DFT-r2SCAN predicts that strontium aluminum silicide (SrAl2Si2) (P-3m1, #164) has a unit-cell parameter a of 4.188 Å, a c lattice constant of 7.443 Å, a volumetric mass density of 2.905 g/cm3 and an average nearest-neighbor distance of 2.657 Å. In experiments on it, a = 4.183, c = 7.41 Å (single crystal, 90 K, single-crystal diffraction). DFT-PBE gives cadmium mercury telluride (Cd2HgTe3) (C222, #21) ((001) biaxial strain, ε = +3%) a unit-cell parameter a of 6.831 Å, a lattice constant b of 20.49 Å, a c lattice constant of 6.368 Å, a volumetric mass density of 6.024 g/cm3, an average nearest-neighbor distance of 2.890 Å and a min. Te–1NN distance of 2.888 Å.